Simulation summary

We ran DFT-LDA on iron chromium sulfide (FeCr2S4) (space group #227) (+1% uniaxial strain parallel to [001]) and found that its near-Fermi-level density of states (DOS, window half-width ≈ 0.4 eV) is 0.616 states/eV per atom, its spin polarization near EF is 72.42 % and its maximum atom-resolved spin moment is 2.608 Bohr magnetons. Experiment gives FeCr2S4 (Fd-3m) an ordered moment of 3.69 μB (for Fe, at 4 K, by neutron diffraction, on a powder).
We ran GGA-PBEsol on LaIn2 (space group Cmmm) (on the lattice of CeIn2) (remark: doubtful) and found that its near-Fermi-level density of states (DOS, window half-width ≈ 0.4 eV) is 0.632 states/eV per atom.
When ZrMo4Se10 (space group #164) is calculated with HSE, the near-Fermi-level density of states (DOS, window half-width ≈ 0.4 eV) is 0.382 states/eV per atom.
We ran HSE on CsCl-type cobalt monosilicide (space group #221) (non-spin-polarized) and found that its near-Fermi-level density of states (DOS, window half-width ≈ 0.4 eV) is 0.672 states/eV per atom.
We ran r²SCAN+D3(BJ) on WNb3Se8 (space group #187) and found that its near-Fermi-level density of states (DOS, window half-width ≈ 0.4 eV) is 0.562 states/eV per atom.
When YWO4 (space group I41/a) (at 9 GPa) is calculated with r²SCAN, the near-Fermi-level density of states (DOS, window half-width ≈ 0.4 eV) is 0.550 states/eV per atom.
We ran GGA-PBEsol on FeNi3 (space group #123) (cell parameters taken from FePt3) and found that its near-Fermi-level density of states (DOS, window half-width ≈ 0.4 eV) is 1.676 states/eV per atom, its spin polarization near EF is -15.08 %, its maximum atom-resolved spin moment is 3.283 Bohr magnetons, its MAE (positive for easy axis) is 0.020 meV per atom, its volumetric magnetocrystalline anisotropy Kmc (positive for easy axis, negative for easy plane) is 0.225 MJ/m³ and its orbital moment of the most magnetic element is 0.083 Bohr magnetons. In the lab, unstrained FeNi3 (Pm-3m) shows an ordered moment of 2.97 μB (for Fe, neutron diffraction) and a magnetic anisotropy constant of -0.0025 MJ/m³ (slowly cooled, ordered).
We ran SG4 on C4H6As10 (space group P21/c) (at 2 GPa) and found that its near-Fermi-level density of states (DOS, window half-width ≈ 0.4 eV) is 0.111 states/eV per atom.
When Mg3Cu2Cd2P4 (space group #164) (cell parameters taken from Mg3Cu2Zn2P4) is calculated with HSE, the near-Fermi-level density of states (DOS, window half-width ≈ 0.4 eV) is 0.037 states/eV per atom.
When Fe5Co6In (space group Immm) (-1.6% biaxial strain in the (001) plane) is calculated with HISS, the near-Fermi-level density of states (DOS, window half-width ≈ 0.4 eV) is 0.145 states/eV per atom, the spin polarization near EF is 45.37 % and the maximum atom-resolved spin moment is 3.318 Bohr magnetons.
We ran vdW-DF2 on silver(II) hexafluoroantimonate (AgSb2F12) (space group #2) and found that its near-Fermi-level density of states (DOS, window half-width ≈ 0.4 eV) is 0.296 states/eV per atom.
We ran r²SCAN+rVV10 on Pd12In3Sn (space group P4/mmm) (on the lattice of Ag12In3Sn) and found that its near-Fermi-level density of states (DOS, window half-width ≈ 0.4 eV) is 0.776 states/eV per atom.
We ran HSEsol on PbSn2HgSe4 (space group #74) (ordered Imma structure with 46% unlike-atom pairs) (remark: doubtful) and found that its near-Fermi-level density of states (DOS, window half-width ≈ 0.4 eV) is 0.178 states/eV per atom.
When ZrTa2Fe3 (space group #123) (ferromagnetic) is calculated with r²SCAN, the near-Fermi-level density of states (DOS, window half-width ≈ 0.4 eV) is 0.708 states/eV per atom, the spin polarization near EF is 29.43 % and the maximum atom-resolved spin moment is 1.443 Bohr magnetons.
When Cr2As (space group #225) is calculated with r²SCAN (remark: not the ground state), the near-Fermi-level density of states (DOS, window half-width ≈ 0.4 eV) is 0.760 states/eV per atom, the spin polarization near EF is -12.51 % and the maximum atom-resolved spin moment is 3.320 Bohr magnetons. Experimentally, Cr2As (Cu2Sb type, P4/nmm) has an ordered moment of 0.4 μB (for Cr, M(I) site).
We ran GGA-PBEsol on TaHf7N4 (space group P3m1) (+1.6% biaxial strain in the (0001) plane) and found that its near-Fermi-level density of states (DOS, window half-width ≈ 0.4 eV) is 0.594 states/eV per atom, its strain energy Es is 9.118 meV per atom and its mean biaxial stress (tension positive) is 6.049 GPa.